compound, symmetry, system, functional, result, experiment
Ba₅Nb₂O₉, I4/mmm, spin-orbit: if heavy, r²SCAN, "r2SCAN resistivity of a square wire of width 8 nm at 300 K, including any spin-orbit correction 30.9 μΩ cm", -
InAlSb2, I-42d, -, HSE06, calculated energy band gap 1.3 eV, -
AgI, F-43m, -, r2SCAN+rVV10, shear modulus 4 GPa; modulus of elasticity 12 GPa, "AgI (wurtzite, P63mc): shear modulus 4.39 GPa (298 K, Hill average of measured single-crystal constants, ultrasonic pulse); AgI (β, P63mc): Young's modulus 12 GPa"
Tl₂CoMnO₆, P2₁/c, -, r2SCAN+U, electron DOS mass 0.20 mₑ; hole DOS mass 1.21 mₑ; minimum interband spacing to the next-higher band over near-edge electron states 0.92 eV; effective electron mass mn* in the direction of lowest mass 0.29 mₑ; electron effective mass in the heaviest direction 0.32 mₑ; magnitude of the exchange splitting of the conduction band edge 0.06 eV, -
nitrogen oxide trifluoride (NOF₃), R3m, -, HSE06, calculated energy band gap 7.3 eV, -
Ga₄Ge₂As₄H₅BrCl₄, P3m1, "gap: HSE06, wavelength: 589, thickness: 500", "r2SCAN with spin-orbit coupling, by independent particles and with the shift to HSE06's gap, at long wavelengths", index of refraction n(λ → ∞) at the independent-particle level with spin-orbit effects 2.38; Δn(ω→0) (IPA+SOC) 0.425, -
Hf₂TiC₃, P-3m1, -, "phonons alone in r2SCAN, at 300 K", r2SCAN electron mean free path at 300 K 20.7 nm, -
Na₂BaO, I4/mmm, (112) facet, r²SCAN, surface energy per unit area 0.3 J m⁻², -
KGdS2, R-3m, -, HSE06, calculated energy band gap 3.3 eV, "KGdS2 (R-3m): band gap 3.76 eV (doped, band edge in photoluminescence excitation)"
PbPtSe₃, P2₁/m, -, r2SCAN+rVV10, magnetic moment 0.0 Bohr magnetons per atom, -
Cu3MoO6, Pa-3, -, r²SCAN, V/N 12 Å³/atom, -
Cu₄ZnFeGe₂S₈, Amm2, -, r²SCAN, calculated density 4.37 g/cm³; formation energy with respect to competing phases 2 meV/atom; crystal binding energy relative to isolated atoms 3.84 eV per atom, -
B2 FeCo, -, (211) facet, r²SCAN, surface energy per unit area 2.9 J m⁻², -
V₂W₃O₁₄, P2/c, -, r2SCAN+U, compression modulus 106 GPa, -
sodium lutetium fluoride (NaLuF₄), Pnma, -, r²SCAN, calculated density 6.49 g/cm³; formation energy with respect to competing phases -37 meV/atom; crystal binding energy relative to isolated atoms 5.44 eV per atom, -
ilmenite-type CuVO₃, R-3, -, "derived from AMSET without the carriers' screening of phonons (r2SCAN's bands fitted to HSE06's, with spin-orbit coupling), and from the phonons' Boltzmann equation (r2SCAN)", p-type zT_max at 600 K with κ_lat extrapolated from 300 K 0.27, -